B3LYP predicts that half-Heusler TiNiSn [F-43m] has a G (polycrystalline average) of 68.0 GPa, an isotropic Young's modulus of 173 GPa, a Poisson's ratio of a randomly oriented polycrystal of 0.273, a second-order elastic constant C11 of 219 GPa, a second-order elastic constant C12 of 81.4 GPa and a second-order elastic constant C13 of 81.4 GPa. As measured, it has a shear modulus of 67.5 GPa (half-Heusler, isotropic polycrystal, printed as c44, RUS), a Young's modulus of 171.6 GPa and a Poisson's ratio of 0.271 (half-Heusler, polycrystal, hot-pressed).